First-principles data

3C-SiC (No. 216), uniaxial [110] strain of -2.4%
functional: PBEsol
bulk modulus B: 237 GPa
measured: unstrained SiC (cubic, F-43m): bulk modulus = 225 GPa

delafossite AlCuO₂ (No. 166), +1% (0001) biaxial strain
functional: PBEsol
remark: doubtful
out-of-plane strain ε⊥ for the (0001) orientation: -0.341 %

strontium zinc arsenide (SrZn₂As₂) (No. 164)
functional: PET-OMAD-S (machine-learned potential)
direction-averaged lattice contribution to the thermal conductivity at 300 K: 4.502 W/(m K)
κ_lat ⊥ c at 300 K: 5.003 W/(m K)
c-axis phonon thermal conductivity κph at T = 300 K: 3.501 W/(m K)
direction-averaged lattice contribution to the thermal conductivity at 300 K with every element isotopically pure: 4.538 W/(m K)

LaCu2 (P6/mmm), at 7.5 GPa
functional: r²SCAN
V/N: 19 Å^3/atom
measured: LaCu2 (P6/mmm) at ambient pressure: volume = 20.81 Å³/atom (diffraction)

rocksalt NaF, pressure: 1.5 GPa
functional: PBEsol
calculated direct band gap: 6.330 eV
measured: NaF (NaCl structure, Fm-3m) at ambient pressure: band gap = 11.6 eV

O3-RhNaO₂, (0001) biaxial strain, ε∥ = +3%, ε⊥ = 0
functional: PBEsol
mean nearest-neighbour distance: 2.179 Å
shortest O–neighbor distance in the first coordination shell: 2.091 Å
maximum first-shell bond length around oxygen: 2.091 Å

CuAu-I AlGaAs₂
functional: PBEsol
vL (polycrystal): 5.288 km/s
transverse sound velocity vt of the polycrystalline aggregate: 3.028 km/s
Debye temperature from elastic constants: 353.4 K

intermetallic VZn₃ (No. 221), pressure: 4 GPa
functional: LDA
calculated band gap Eg: 0.0 eV